DFT results

Formula; Space group; Theory; Result; lab value
CaPbGeBr6; P-31c; r2SCAN+rVV10; "calcium electric field gradient (V_zz) 0.33 ×10²¹ V/m²; EFG asymmetry parameter η at the Ca site 0.00; modulus of the calcium nuclear quadrupole coupling e²Qq/h 0.325 MHz; highest ν_NQR(Ca) 0.070 MHz; lead electric field gradient (V_zz) 1.75 ×10²¹ V/m²; EFG asymmetry parameter η at the Pb site 0.00"; -
CsPuGeSe3; P21/m, no. 11; r2SCAN+rVV10; "abs(m_spin) on Pu (SOC) 4.63 Bohr magnetons; total m_s (with SOC) 4.86 μB per formula unit"; -
VAtO5; Cc, no. 9; r2SCAN+rVV10; "effective electron mass in the c direction 0.35 m_e; electron effective mass along the b axis 0.95 m_e"; -
FePd4In; C2/m, no. 12; DFT-r2SCAN; "Fe 3d partial density of states at the Fermi level per eV per Fe atom 1.10; Pd 4d partial density of states at the Fermi level per eV per Pd atom 0.28; In 5s partial density of states at the Fermi level per eV per In atom 0.085; In 5p partial density of states at the Fermi level per eV per In atom 0.34"; -
La2C2O; C2/c; DFT-r2SCAN; "Drude plasma energy ħΩ_p 1.93 eV; Fermi-surface rms average of v_F 2.97 ×10⁵ m/s; ρ·λ 44.4 ×10⁻¹⁶ Ω m²; ħω_p,min 0.61 eV; plasma frequency along the direction where it is highest 2.81 eV; product of bulk resistivity and mean free path (ρ_0λ) along the optimal axis 22.3 ×10⁻¹⁶ Ω m²"; -
MnPd3Cu3; P63/m, no. 176; DFT-r2SCAN; "modulus of the palladium nuclear quadrupole coupling e²Qq/h 59.7 MHz; highest ν_NQR(Pd) 17.5 MHz; copper electric field gradient (V_zz) -1.89 ×10²¹ V/m²; EFG asymmetry parameter η at the Cu site 0.65; modulus of the copper nuclear quadrupole coupling e²Qq/h 10.0 MHz; highest ν_NQR(Cu) 5.36 MHz"; -
Mg4FeO5; P-1, no. 2; r2SCAN+U; "logarithmic derivative of the magnetic moment with respect to volume 0.05; bulk modulus under hydrostatic loading 168 GPa"; Mg0.8Fe0.2O (alloy, cubic B1 (rocksalt), high-spin, Fm-3m): bulk modulus = 158 GPa (300 K, synchrotron powder XRD in diamond-anvil cell)
Li4Ni5Co3O16; Cm, no. 8; r2SCAN+U; "energy above the convex hull 67 meV atom⁻¹; calculated density 4.94 g/cm3"; -
Na2MnP2O7; P-1; r2SCAN+U; "bulk-to-shear modulus ratio 1.54; longitudinal sound velocity v_L 5.39 km s⁻¹; transverse sound velocity 3.18 km s⁻¹; Debye velocity 3.53 km s⁻¹; Debye temperature 458 K; κ_min 1.2 W m⁻¹ K⁻¹"; -
ThZn3Ga; I4mm, no. 107; DFT-r2SCAN; "interband contribution to ε_2 at 0.5 eV 29; interband contribution to ε_2 at 0.75 eV 26; interband contribution to ε_2 at 1 eV 31; interband contribution to ε_2 at 1.25 eV 32; interband contribution to ε_2 at 1.5 eV 30; interband contribution to ε_2 at 2 eV 26"; -
MnPa2Se6; P21/c, no. 14; DFT-r2SCAN; "energy above the convex hull 7 meV atom⁻¹; E_coh per atom 4.83 eV/atom; calculated density 7.64 g/cm3; formation energy per atom including spin-orbit coupling -1.379 eV/atom"; -
Cs3Hg2Cl7; I4/mmm, no. 139; r2SCAN+rVV10; "electron density-of-states effective mass 0.50 m_e; conduction-band effective DOS at 300 K 9e+18 per cm³; energy separation between the two lowest conduction bands 1.45 eV; effective hole mass 0.73 m_e; valence-band density-of-states effective mass 2.0 m_e; effective density of states at the valence band edge at 300 K 7.3e+19 per cm³"; -
Rb2PuSi3O9; P63/m, no. 176; DFT-r2SCAN; effective electron mass in the c direction 5.2 m_e; -
NaLi2NpBr6; R3, no. 146; DFT-HSE06; calculated bandgap energy 3.83 eV; -
K2PbZr3O8; R3m, no. 160; DFT-r2SCAN; "electron eff. mass (ab plane) 1.8 m_e; effective electron mass in the c direction 2.2 m_e"; -
MgPt6Zn; P4/mmm; DFT-r2SCAN; mean ε2 over 800–2500 nm (interband only, no Drude term) 39; -
Sc6Zr3In; P21/m, no. 11; DFT-r2SCAN; "number of electrons in occupied 3d states per Sc atom 1.8; occupied Sc 3d band center relative to the Fermi level -0.96 eV; number of electrons in occupied 4d states per Zr atom 3.3; occupied Zr 4d band center relative to the Fermi level -1.11 eV; number of electrons in occupied 5s states per In atom 1.3; occupied In 5s band center relative to the Fermi level -5.63 eV"; -
C4H3N3; Pc, no. 7; r2SCAN+rVV10; "energy above the convex hull 247 meV atom⁻¹; E_coh per atom 5.15 eV/atom; calculated density 1.52 g/cm3"; -
Al2Sn(BO3)2F2; I41/amd; DFT-r2SCAN; "electron density-of-states effective mass 2.1 m_e; conduction-band effective DOS at 300 K 7.8e+19 per cm³; energy separation between the two lowest conduction bands 0.00 eV; effective hole mass 4.8 m_e; valence-band density-of-states effective mass 8.8 m_e; effective density of states at the valence band edge at 300 K 6.5e+20 per cm³"; -
SrRuSb2; P4/nmm, no. 129; r2SCAN+rVV10; "mean Sr Bader volume 19.4 Å3; mean Ru Bader volume 20.6 Å3; mean Sb Bader volume 32.5 Å3"; -
monoclinic GeO2; -; DFT-r2SCAN; "number of electrons in occupied 4s states per Ge atom 0.6; band center ε_4s − E_VBM of occupied Ge states -8.13 eV; number of electrons in occupied 4p states per Ge atom 1.0; band center ε_4p − E_VBM of occupied Ge states -4.91 eV; number of electrons in occupied 2p states per O atom 5.0; band center ε_2p − E_VBM of occupied O states -2.98 eV"; -
BaIrO4; P-1; DFT-r2SCAN; "∂E_g/∂p 27.7 meV/GPa; calculated ∂E_g/∂(ln V) -1.64 eV; calculated rate of change of the minimum vertical gap with the natural logarithm of volume -1.65 eV; logarithmic derivative of the magnetic moment with respect to volume -0.16; bulk modulus under hydrostatic loading 59.2 GPa"; -
RbLa2CoO5; P4/mbm, no. 127; DFT-HSE06; largest sphere-integrated Co moment magnitude 1.72 Bohr magnetons; -
Cu3Pd4O12; Im-3; DFT-r2SCAN; "interband contribution to ε_2 at 0.5 eV 27; interband contribution to ε_2 at 0.75 eV 9.9; interband contribution to ε_2 at 1 eV 6.5; interband contribution to ε_2 at 1.25 eV 6.6; interband contribution to ε_2 at 1.5 eV 6.7; interband contribution to ε_2 at 2 eV 12"; -
Mn2Fe2Ni2GaAl; P-4m2, no. 115; DFT-r2SCAN; calculated bandgap energy 0.00 eV; -
CsCrP2Se5S2; C2, no. 5; r2SCAN+rVV10 shifted to the HSE06 gap; "refractive index along c* at a wavelength of 589 nm 2.45; RI at 589 nm (along b) 2.67; n (E ∥ a, λ = 589 nm) 2.81"; -
CdZnSe2; P3m1, no. 156; r2SCAN+rVV10 shifted to the HSE06 gap; "refractive index extrapolated to infinite wavelength 2.47; high-frequency dielectric constant ε_∞ 6.12; refractive index at 589 nm 2.72; optical anisotropy Δn in the long-wavelength limit 0.045; birefringence at a wavelength of 589 nm 0.158; lowest photon energy with direct absorption coefficient α_dir ≥ 1 μm⁻¹ 1.82 eV"; -
ZrMoAl; Amm2, no. 38; DFT-r2SCAN; D(E_F) 0.85 per eV per atom; -
C34H32N2O4; P-1, no. 2; r2SCAN+rVV10; "energy above the convex hull 135 meV atom⁻¹; E_coh per atom 5.14 eV/atom; calculated density 1.39 g/cm3"; -
YScPd2; P4/mmm, no. 123; DFT-r2SCAN; "number of electrons in occupied 4d states per Y atom 2.1; occupied Y 4d band center relative to the Fermi level -2.69 eV; number of electrons in occupied 3d states per Sc atom 1.7; occupied Sc 3d band center relative to the Fermi level -2.17 eV; number of electrons in occupied 4d states per Pd atom 9.3; occupied Pd 4d band center relative to the Fermi level -3.55 eV"; -
Rb3Mn2SnF9; P-3m1, no. 164; r2SCAN+U; net spin moment 0.00 μB/atom; -
K2BeF4; Pnma; r2SCAN shifted to the HSE06 gap; "lowest photon energy with direct absorption coefficient α_dir ≥ 1 μm⁻¹ 9.81 eV; calculated E_onset − E_g 0.36 eV; lowest photon energy with direct absorption coefficient α_dir ≥ 10 μm⁻¹ 10.40 eV; α_dir(589 nm) 0.00 per μm; theoretical maximum power conversion efficiency of a 0.5 μm thick solar cell from direct absorption 0.0 %"; -